{"compound": "Hf3ZrS6Se2", "space_group": "C2/m", "method": "HSE06", "calculated band gap [eV]": 1.35}
{"compound": "Fe9Al2Si", "space_group": "P-3m1, No. 164", "method": "MACE-MPA-0 (machine-learned potential)", "lowest optical phonon at the zone centre (negative if imaginary) [cm⁻¹]": 115.7}
{"compound": "Ru3RhAl4", "space_group": "Cmmm", "method": "HSE06", "density of states within about 0.2 eV of the Fermi level [states/eV per atom]": 0.338}
{"compound": "Sn2PtSe6", "space_group": "C2/m, No. 12", "system": "under biaxial strain of -2% in the (001) plane", "method": "r2SCAN+rVV10", "calculated smallest direct gap [eV]": 1.106}
{"compound": "ZnBi2S4", "space_group": "P-3m1, No. 164", "method": "HSE06+D3", "volume [Å³ per atom]": 26.6}
{"compound": "CuAuSn", "space_group": "I4/mmm, No. 139", "system": "under biaxial strain of +3% in the (001) plane", "method": "LDA", "volume [Å³ per atom]": 17.8}
{"compound": "CrAs2S4", "space_group": "P-1, No. 2", "method": "GGA-PBEsol", "largest spin moment on one atom [μB]": 2.987}
{"compound": "PbCuO2", "space_group": "Cmmm, No. 65", "system": "at the lattice parameters of CaCuO2", "method": "N12", "calculated band gap [eV]": 0.00}
{"compound": "Pt5CuSi", "space_group": "P4/mmm, No. 123", "system": "at the lattice parameters of Pt5AgSi", "method": "r²SCAN", "mean distance to the nearest neighbour [Å]": 2.561, "mean distance from the Cu site to its 12 nearest neighbours [Å]": 2.813}
{"compound": "Nb4VRh5", "space_group": "P4/mmm, No. 123", "method": "LDA", "remark": "doubtful: it includes the strain energy of another functional's geometry", "formation energy [eV per atom]": -0.41}
{"compound": "Co5In2Ni", "space_group": "R3m, No. 160", "system": "at the lattice parameters of Co5Pd2Ni", "method": "WC", "net magnetic moment [μB per atom]": 0.95}
{"compound": "C6H14N2Te10", "space_group": "P-1", "system": "-0.8% uniaxial strain along [100]", "method": "HISS+SOC", "calculated band gap [eV]": 1.41}
{"compound": "C7H5P", "space_group": "Pc, No. 7", "system": "pressure: 0.5 GPa", "method": "HSE06+D3", "lattice constant a [Å]": 3.902, "lattice constant b [Å]": 5.701, "lattice constant c [Å]": 13.79, "density [g/cm³]": 1.305, "mean distance to the nearest neighbour [Å]": 1.163, "shortest distance from C to its first shell of neighbours [Å]": 1.067}
{"compound": "CsGeH", "space_group": "P21/m", "method": "GGA-PBEsol", "calculated band gap [eV]": 0.36}
{"compound": "hR3-calcium disilicide", "method": "r²SCAN", "elastic constant C13 [GPa]": 23.94, "elastic constant C33 [GPa]": 142.7, "elastic constant C44 [GPa]": 46.97, "Poisson's ratio (Hill average)": 0.193, "longitudinal speed of sound in a polycrystal [km/s]": 7.553, "transverse speed of sound in a polycrystal [km/s]": 4.661}
{"compound": "magnesium pyroarsenate", "space_group": "P-1, No. 2", "system": "at the lattice parameters of Mg2V2O7", "method": "r²SCAN", "hole mass (harmonic mean over directions) [m_e]": 4.774}
{"compound": "CABB", "space_group": "Fm-3m, No. 225", "system": "under biaxial strain of +2% in the (111) plane", "method": "CHGNet 0.3.0 (machine-learned potential)", "energy relative to the unstrained cell [meV/atom]": 1.225, "mean in-plane stress, positive in tension [GPa]": 0.252}
{"compound": "HfPdAu", "space_group": "I4mm", "system": "on the lattice of HfPdCu", "method": "r2SCAN+rVV10", "density of states within about 0.2 eV of the Fermi level [states/eV per atom]": 0.311, "mean Fermi velocity [10⁵ m/s]": 6.262}
{"compound": "GeCN2", "space_group": "P63/mmc, No. 194", "method": "HSE06", "calculated smallest direct gap [eV]": 1.932}
{"compound": "C2HgN2O2", "space_group": "Cmce, No. 64", "system": "pressure: 1.5 GPa", "method": "r2SCAN+D3(BJ)", "volume [Å³ per atom]": 13.9}
{"compound": "Ni4Ru3Al", "space_group": "Pmmm", "system": "-0.75% biaxial strain in the (001) plane", "method": "r²SCAN", "longest distance from Al to its first shell of neighbours [Å]": 2.586, "strain normal to the (001) plane [%]": 0.897}
{"compound": "Pd6CuAuIn2", "space_group": "P-1, No. 2", "system": "under biaxial strain of -1.6% in the (001) plane", "method": "r²SCAN", "volume [Å³ per atom]": 15.5}
{"compound": "PdNi6Co3Sn2", "space_group": "P-3m1, No. 164", "method": "rMS-RPBEl", "remark": "doubtful: it includes the strain energy of another functional's geometry", "formation energy [eV per atom]": -0.02}
{"compound": "AuSi4Sb2", "space_group": "C2/m, No. 12", "method": "GGA-PBEsol", "density of states within about 0.2 eV of the Fermi level [states/eV per atom]": 0.353}
{"compound": "SnAs4Se7", "space_group": "P-3m1, No. 164", "system": "ε_[11-20] = -1.2%, uniaxial", "method": "r2SCAN+rVV10", "mean transverse strain [%]": 0.403}
{"compound": "Au5In", "space_group": "P-62m, No. 189", "method": "r²SCAN", "volume [Å³ per atom]": 18.1}
{"compound": "ScAlPAs", "space_group": "Cm", "method": "PET-OMat-S+D3(BJ) (machine-learned potential)", "shear modulus (Hill average) [GPa]": 30.52, "Young's modulus (Hill average) [GPa]": 75.65, "Poisson's ratio (Hill average)": 0.239, "longitudinal speed of sound in a polycrystal [km/s]": 4.874, "transverse speed of sound in a polycrystal [km/s]": 2.853, "elastic Debye temperature [K]": 348.8}
{"compound": "AuAgPd6In4", "space_group": "P3m1, No. 156", "system": "at the lattice parameters of AuAgCu6In4", "method": "r²SCAN", "reflectance at 589 nm [%]": 63.52, "refractive index at 589 nm": 1.539, "extinction coefficient at 589 nm": 3.229, "refractive index at 193 nm": 1.562, "extinction coefficient at 193 nm": 1.611}
{"compound": "ordered Cd0.5Hg0.5GeP1.5As0.5", "space_group": "P1, No. 1", "system": "at the lattice parameters of ZnHgGe2P3As", "method": "BEEF-vdW", "calculated smallest direct gap [eV]": 0.622}
{"compound": "Bi2RuTiO6", "space_group": "R-3m, No. 166", "method": "AM05", "remark": "doubtful: it includes the strain energy of another functional's geometry", "formation energy [eV per atom]": -1.59}
{"compound": "PbCu3InS4", "space_group": "Ama2, No. 40", "method": "GGA-PBEsol", "volume [Å³ per atom]": 19.7}
{"compound": "arsenic selenide", "space_group": "C2/m, No. 12", "method": "HSE06+D3", "volume [Å³ per atom]": 24.1, "experiment": "volume = 23.13 Å³/atom (diffraction)"}